1. NaNbO3 in Pm-3m, #221, at p = 8 GPa: HSE average volume per atom 12 A^3/atom [observed: NaNbO3 (Pm-3m) at ambient pressure: volume = 12.24 Å³/atom (diffraction)]
2. YCo2NiGa4 in R-3m, #166, -0.5% [0001] uniaxial strain: HSE calculated electronic band gap 0.0 eV
3. Li2ZnTi3O8 in P213, #198, +1.6% (001) biaxial strain, out-of-plane dimension fixed: GGA-PBEsol total (electronic + ionic) dielectric constant 37 [observed: unstrained Li2ZnTi3O8 (P4332): static permittivity = 26.68 (ceramic, microwave frequency, molten-salt powder, sintered at 975 C)]
4. SrCu2O3 in Cmmm, #65: PBEsol+DMFT largest screened d-shell local moment in the paramagnetic phase 0.796 μ_B, maximum short-time (τ = 0) d-shell moment 0.921 μ_B
5. Ir8AgAu in P2/m, #10: HSE formation energy per atom 0.2 eV atom⁻¹
6. Zn2STe in I-42d: HLE17 conduction-band effective mass 0.18 m₀
7. MnCo2Tl3 in P4/mmm, #123: WC DOS near E_F (about ±0.2 eV) 1.096 states/eV per atom, spin polarization near the Fermi level -59.65 %, maximum local spin moment 3.835 μ_B
8. HfTiPtS6 in P3m1, #156: DFT-LDA formation energy per atom -1.2 eV atom⁻¹
9. MnZn3Te2Se2 in Cmm2, #35: HSE (remark: not the ground state) net spin moment 0.6 μB/atom
10. RhC6N6H3 in P-31m, -2.4% biaxial strain in the (0001) plane: HSE calculated lowest direct bandgap 7.131 eV, directionally averaged hole effective mass (harmonic mean) 2.627 m₀, strain energy 1.015 meV per atom, average in-plane stress (tensile positive) -0.491 GPa
11. AgScS2O8 in C2/m, #12: GGA-PBEsol formation energy per atom -1.8 eV atom⁻¹
12. Ni3Cu5 in P4mm, #99: r²SCAN formation energy per atom 0.0 eV atom⁻¹
13. Ni7Pd9 in I4/mmm, #139: DFT-LDA (remark: doubtful: a reported test of magnetic order or of stability may not show what is said of it) net spin moment 0.5 μB/atom
14. Hg4Zn3Se2Te5 in R3m, #160: Stillinger-Weber (force field) (remark: without LO-TO splitting) highest-frequency Γ mode without LO–TO splitting 291 1/cm
15. C30H12O4 in P-1, #2, at p = 6 GPa: non-SCC DFTB+LJ (tight binding) (remark: doubtful) conduction-band effective mass 3.44 m₀
16. ordered HgSe0.8Te0.2 in P3m1, #156: PET-OMAD-S (machine-learned potential) average volume per atom 30 A^3/atom
17. CuBC4N4 in P-43m, -2% biaxial strain in the (110) plane: PBEsol+DMFT largest screened d-shell local moment in the paramagnetic phase 0.002 μ_B, maximum short-time (τ = 0) d-shell moment 0.328 μ_B
18. RbKNaAuF6 in F-43m: LAK DOS near E_F (about ±0.2 eV) 0.912 states/eV per atom
19. Sc2AuGa3 in P3m1, #156, [0001]–[11-20] shear strain: +5.4%: r²SCAN average distance from each atom to its closest neighbor 2.625 Å, shortest Ga–neighbor distance in the first coordination shell 2.544 Å, longest Ga bond length in the first coordination shell 3.327 Å
20. Mg2Pb2Zn3S7 in Cm: MACE-MPA-0 (machine-learned potential) Hill shear modulus 7.42 GPa, Hill Young's modulus E_H 21.01 GPa, Poisson's ratio (Hill) 0.416, longitudinal sound velocity v_l (polycrystalline) 3.476 km/s, aggregate shear-wave velocity V_S 1.320 km/s, elastic Debye temperature θ_D 153.3 K
21. Cd2ZnS2Se in Cmc21: GGA-PBEsol conduction-band effective mass 0.11 m₀
22. spinel Ge2SiN4, under biaxial strain of -0.75% in the (001) plane: GGA-PBEsol minimum optical phonon frequency ω_min at the Γ point (imaginary modes negative) 140.7 1/cm, mean electronic dielectric constant ε_∞ 6.265, zero-frequency electronic refractive index (directional average) 2.503
23. SrMnSb2 in P4/nmm, #129, under biaxial strain of -0.75% in the (001) plane: DFT-LDA net spin moment 0.0 μB/atom
24. YNiS3 in Pnma, #62, under biaxial strain of -1% in the (001) plane: GGA-PBEsol DOS near E_F (about ±0.4 eV) 0.480 states/eV per atom, strain energy 0.633 meV per atom, average in-plane stress (tensile positive) -0.415 GPa